LiY2CrO6 [P21/c]
functional: r²SCAN+U shifted to the HSE06 gap
n(589 nm) at 26° from the a axis: 2.65
refractive index (589 nm, 60° from c): 2.95
refractive index n along [010] at λ = 589 nm: 2.96

NbCoRuIr [No. 47]
functional: r2SCAN
net magnetization: 0.0 Bohr magnetons per atom

ScTiSb [No. 129], 121Sb Mössbauer effect
functional: r2SCAN
isomer shift at Sb nuclei (InSb standard): 2.22 mm/s
electric quadrupole interaction parameter eQV_zz for antimony: -0.37 mm/s
V_zz at the Sb nucleus: 0.84 ×10²¹ V/m²
Sb-site field-gradient asymmetry parameter: 0.65

K2PbNpSe4 [P2/m]
functional: r²SCAN+rVV10
effective mass of electrons: 13.00 m_0

strontium yttrium niobate [No. 201]
functional: r²SCAN + SOC
r²SCAN energy gap with spin-orbit interaction: 3.72 eV
measured: Sr2YNbO6 (P21/c): band gap 3.9 eV (powder, diffuse reflectance)

MgVP2O7 [No. 14]
functional: r²SCAN+U
P–O nearest-neighbor distance: 1.50 Å
Mg–O nearest-neighbor distance: 1.96 Å
V–O nearest-neighbor distance: 2.12 Å

AuIrTe2 [No. 166]
functional: r²SCAN+rVV10
basal-plane hole effective mass: 1.1 m_0
hole eff. mass (c direction): 0.58 m_0

Ca2PtAl4Ge2 [No. 139]
functional: r2SCAN
Pt 5d PDOS per atom integrated over occupied states: 9.0
platinum 5d band centre (filled states only, Fermi level at zero): -5.35 eV
Al 3p PDOS per atom integrated over occupied states: 2.1
aluminum 3p band centre (filled states only, Fermi level at zero): -4.57 eV
Ge 4s PDOS per atom integrated over occupied states: 1.5
germanium 4s band centre (filled states only, Fermi level at zero): -8.87 eV

Ag3AsO4 [C2/c]
functional: r²SCAN shifted to the HSE06 gap
calculated blueshift of the absorption onset from the bandgap: 0.73 eV
direct absorption onset at α = 10 μm⁻¹: 3.20 eV
linear absorption coefficient (direct transitions, 589 nm): 1.3 per μm
maximum theoretical PV efficiency for a 0.5-micrometer-thick absorber (direct absorption only): 12.8 %

Y5Mg2Ni2 [Cmce]
functional: r2SCAN
volume-normalized absorption cross section of a small nanosphere in water (400–700 nm): 20 μm²/μm³
volume-normalized absorption cross section of a small nanosphere in water (700–1350 nm): 5.7 μm²/μm³

CrZrNbO6 [No. 102]
functional: r²SCAN+U
average spin moment m_s per Cr site including the moments it induces: 3 Bohr magnetons

KYVBr6 [No. 163]
functional: r²SCAN+U+rVV10
mean K Bader volume: 21.9 Å^3
mean Y Bader volume: 14.7 Å^3
mean V Bader volume: 12.4 Å^3
mean Br Bader volume: 40.5 Å^3